Computed values

crystal & space group & system & experimental value & method & remark & result \\
\hline
BiYTl2S4 & P2/m, no. 10 & - & - & mBJ & - & electron effective mass 0.29 m0 \\
Al6Rh2IrCo2Ru & Pmm2, no. 25 & 50% unlike-species pairs, Pmm2 ordering & - & HSEsol & - & calculated electronic band gap 0.00 eV \\
GaIr2Fe4Ge & P-4m2, no. 115 & - & - & DFT (PBEsol) & - & average volume per atom 12.5 Å³ per atom \\
C54 Al2Ru & - & (001) plane strained biaxially by -2% & - & optB86b-vdW & - & ΔE vs. the undeformed cell 13.36 meV/atom; ⟨σ_∥⟩ (tension positive) -7.978 GPa \\
Al8Pt2Rh3Ir3 & C2/m, no. 12 & - & - & PET-MAD-S 1.6 (machine-learned potential) & doubtful: it relaxed to a cell whose proportions differ from the given one's by over 8% & wavenumber of the lowest-lying optical phonon at the Brillouin zone centre (negative if imaginary) 78.57 1/cm \\
AlScLa2O6 & R-3, no. 148 & - & - & RPA@r²SCAN & - & formation enthalpy -3.71 eV/atom \\
SnSi4C3Ge2 & Imm2, no. 44 & - & - & GFN1-xTB (tight binding) & - & average volume per atom 16.3 Å³ per atom \\
Ba4GeTeIBr & Imma, no. 74 & 100% unlike-species pairs, Imma ordering & - & r2SCAN meta-GGA & - & formation enthalpy -1.72 eV/atom \\
SnPbSi4CGe5 & R3 & +2.4% biaxial strain in the (0001) plane & - & MGGAC & - & density of states N(E) averaged over approximately E_F ± 0.4 eV 0.055 states/eV per atom \\
silver aluminium sulfide & P42/m, no. 84 & - & AgAlS2 (P3m1): volume 18.14 Å³/atom (diffraction) & DFT (PBEsol) & - & average volume per atom 26.0 Å³ per atom \\
AlLaF6 & Fm-3m, no. 225 & uniaxially strained by +2% along [110] & - & DD-RSH-CAM & - & calculated direct gap E_g,dir 14.05 eV \\
Al2InVCa2S8 & P-42m, no. 111 & - & - & B1WC & - & largest atomic spin magnetic moment 1.892 μ_B \\